First-principles data

Task: estimate the TPSS result for SrAuP (P63/mmc).
Answer: cell volume per atom 23.3 Å3/atom

Task: estimate the rev-vdW-DF2 result for MoOs3 (Pmmn).
Answer: cell volume per atom 14.5 Å3/atom

Q: What does r2SCAN give for rock-salt ZnO (Fm-3m) (+0.75% uniaxial strain along [001])?
A: The cell volume per atom is 9.7 Å3/atom.
In experiments on unstrained ZnO (P63mc), the volume is 11.90 Å³/atom (293 K, diffraction).

Task: estimate the vdW-DF2 result for MoF6 (P-31m) (at 1.5 GPa).
Answer: cell volume per atom 13.4 Å3/atom
Experimentally, MoF6 (Pnma) at ambient pressure has a volume of 14.21 Å³/atom (diffraction).